First-principles data

rSCAN gives trigonal CdPbSe$_{2}$ (P3m1, #156) a m$_{e}$* of 0.37 m_e.

GGA-PBE gives rhombohedral ordered PdGe$_{0.25}$Si$_{0.75}$ (R3, #146) (same cell size and shape as Co$_{4}$GeSi$_{3}$) a mean density of states in a window of roughly ±0.2 eV centred on E$_{F}$ of 0.269 states/eV per atom.

GGA-PBE gives LiCu2Zn (P4/mmm) (remark: without LO-TO splitting) a highest Γ-point phonon frequency of 420 cm-1.

SevenNet-l3i5 (machine-learned potential) gives tetragonal Zr$_{2}$SrCaO$_{6}$ (P4/mmm, #123) a min. optical phonon freq. at Γ (imag. as negative) of -191.9 cm-1.

GGA-PBEsol predicts that trigonal ZnCd$_{2}$S$_{2}$Se (P3m1, #156) has a theoretical E$_{g}$^dir of 0.633 eV.

PET-MAD-S 1.6 (machine-learned potential) gives rhombohedral ordered HfSi$_{1.5}$Ge$_{2.5}$ (R3m, #160) a min. optical phonon freq. at Γ (imag. as negative) of -29.79 cm-1.

GGA-PBEsol gives orthorhombic SnGeSi$_{2}$O$_{8}$ (Cmm2, #35) a bulk modulus of 246 GPa.

GGA-PBEsol gives LaCuOS (P4/nmm) a volume per atom of 16 Å^3/atom. As measured, LaCuOS (P4/nmm) has a volume of 17.00 Å³/atom (diffraction).